Calculated properties

Crystal	Symmetry	Case	expt.	Method	Remark	Result
hexagonal Ga2InB3N6	No. 189	-	-	M06	-	theoretical band gap 2.80 eV
Ba2SO	Pnnm	-	-	SevenNet-l3i5 (machine-learned potential)	-	volume 28.1 Å³/atom
Cd2SeTe	P-4m2	-	-	r2SCAN meta-GGA	-	density 5.598 g/cm³; mean distance to the nearest neighbour 2.719 Å; lattice constant a 4.498 Å; lattice constant c 6.324 Å; shortest distance from Cd to another atom 2.687 Å
orthorhombic AuSi6F5	No. 63	-	-	HSE06+D3(BJ)	-	theoretical smallest direct gap 0.726 eV; hole mass (harmonic mean over directions) 0.386 m_e; median energy of the optical transitions 2.158 eV
trigonal Al6As5Sb	No. 156	-	-	r2SCAN+D3(BJ)	-	theoretical band gap 0.79 eV
Hf3V2C3N2	I4/mmm	-	-	r2SCAN+SOC	doubtful: it includes the strain energy of another functional's geometry	formation energy -1.17 eV/atom
Hf6Al2O	P-3m1	-	-	MACE-MPA-0 (machine-learned potential)	-	shear modulus (Hill average) 63.94 GPa; Young's modulus (Hill average) 165.5 GPa; elastic constant C11 214.7 GPa; elastic constant C12 107.9 GPa; elastic constant C13 81.43 GPa; elastic constant C33 237.3 GPa
tetragonal Ba2SnGeO6	No. 123	-1.2% isotropic strain within the (001) plane	-	rSCAN	-	theoretical smallest direct gap 1.270 eV
rhombohedral Mo3W3Si2	No. 155	+1% isotropic strain within the (0001) plane	-	r2SCAN meta-GGA	-	volume 14.9 Å³/atom
Na3AuTe2	I4132	+3.6% uniaxial strain along [111]	-	MACE-MPA-0 (machine-learned potential)	-	volume 31.6 Å³/atom
tetragonal Sc2VPO8	No. 119	-	ScV0.5P0.5O4 (alloy, I41/amd): band gap = 3.46 eV (295 K, diffuse reflectance)	HSE06 hybrid DFT	-	theoretical smallest direct gap 4.528 eV; hole mass (harmonic mean over directions) 5.393 m_e
tetragonal CsAgC2	No. 131	-	-	HSE06+BSE	-	median energy of the optical transitions 5.787 eV
rhombohedral Ga5N2PAs2	No. 160	-	-	MS0	-	density of states within about 0.2 eV of the Fermi level 0.054 states/eV per atom
PdCo2Sn4	C2/m	+0.8% biaxial strain in the (100) plane	-	r2SCAN meta-GGA	-	density of states within about 0.2 eV of the Fermi level 0.602 states/eV per atom; energy relative to the unstrained cell 1.568 meV/atom; mean in-plane stress, positive in tension 1.594 GPa
trigonal ScGe2SbTe5	No. 156	pressurized to 2 GPa	-	TASK	doubtful: the gap is so narrow that the bands may be inverted	hole mass (harmonic mean over directions) 0.039 m_e
orthorhombic CrGa2As2	No. 72	-	-	DFT (PBEsol)	-	density of states within about 0.2 eV of the Fermi level 0.220 states/eV per atom; spin polarisation near the Fermi level 39.18 %; largest spin moment on one atom 1.833 μB
antiperovskite Ti3AlN	-	uniaxial [001] strain of +3.6%, laterally clamped	-	BLYP	-	energy relative to the unstrained cell 7.059 meV/atom; uniaxial stress, positive in tension 4.581 GPa
monoclinic Na2ScTiO4	No. 10	-	-	PBEsol+DMFT	-	largest lasting moment of a d shell in the paramagnet 0.915 μB; largest instantaneous moment of a d shell 1.331 μB
rhombohedral Sc4Se3Te3	No. 166	-	-	SevenNet-0+D3(BJ) (machine-learned potential)	-	volume 25.5 Å³/atom
cubic LiCu4In	No. 216	-	-	PET-OMat-S (machine-learned potential)	-	formation energy -0.09 eV/atom
triclinic C10H6Br2AgI4N2	No. 2	pressurized to 1 GPa	-	r2SCAN+D3(BJ)-ATM	doubtful: the average over energy may be far from the value at the Fermi level itself, and can even change the other way	density of states within about 0.4 eV of the Fermi level 0.114 states/eV per atom
rhombohedral Ca2BiSbO6	No. 148	-	-	MS2	-	theoretical smallest direct gap 3.189 eV
MgTi3Pt4	R-3m	-	-	DFT (PBEsol)	without LO-TO splitting	highest zone-center phonon 279 cm-1
orthorhombic AlGaS2Te	No. 25	-	-	PET-MAD-S 1.6 (machine-learned potential)	-	formation energy -0.90 eV/atom
SnGeSe2	R-3m	-	-	r2SCAN meta-GGA	-	volume 24.6 Å³/atom
C2H6O6	P21/c	at 3 GPa	C2H6O6 (P21/c) at ambient pressure: volume = 8.74 Å³/atom (100 K, diffraction)	r2SCAN+D3(BJ)	-	volume 7.3 Å³/atom
monoclinic C2H4O2SSe	No. 7	-	-	rVV10	-	hole mass (harmonic mean over directions) 1.551 m_e
Hg3Zn3Se4Te2	P3m1	-3% uniaxial strain along [0001]	-	r2SCAN meta-GGA	-	volume 27.7 Å³/atom
wurtzite zinc telluride	No. 186	-	ZnTe (F-43m): electron mass = 0.13 m_e	DFT-LDA	-	electron effective mass 0.08 m_e
triclinic C3F6	No. 2	pressurized to 1 GPa	-	rVV10	-	lowest optical phonon at the zone centre (negative if imaginary) 45.70 cm⁻¹
trigonal Sr6Pt2Au	No. 162	+2.4% isotropic strain within the (0001) plane	-	optB88-vdW	-	volume 38.8 Å³/atom
tetragonal CdPb4Se5	No. 139	+2% isotropic strain within the (110) plane	-	DD-PBE0	-	theoretical band gap 0.71 eV